Computed values

Ag3PSe4 (space group P-43m) (on the lattice of Ag3PS4) was studied in TASK, where its average DOS within approximately ±0.2 eV of the Fermi level equals 0.044 states/eV per atom.
Within vdW-DF-C09, ZrTe2 (space group R-3m) is found to have a volume per atom of 30 Å³ per atom.
Within SCAN, W5AlN6 (space group P3m1) is found to have an average DOS within approximately ±0.4 eV of the Fermi level of 0.536 states/eV per atom.
PbSi4O9 (space group C2) was studied in HSE, where its calculated E_gap equals 4.9 eV.
Within MS1, In2GaBSb4 (space group I-42m) is found to have a volume per atom of 29 Å³ per atom.
hematophanite (Pb4Fe3O8Cl) was studied in r²SCAN, where its average DOS within approximately ±0.4 eV of the Fermi level equals 0.159 states/eV per atom, its near-E_F spin polarization equals -61.83 % and its max. atomic spin moment m_s equals 4.091 Bohr magnetons. As measured, it has an ordered moment of 3.94 μB (for Fe, at 10 K, by neutron diffraction, on a powder).
Within PET-OMat-S (machine-learned potential), AgAlS2 (space group P3m1) is found to have a volume per atom of 19 Å³ per atom. When it is measured, the volume is 18.14 Å³/atom (diffraction).
NaLi3Au4Br8 (space group R-3m) ((0001) biaxial strain, ε = -1.2%) was studied in r²SCANh, where its calculated E_gap equals 3.8 eV.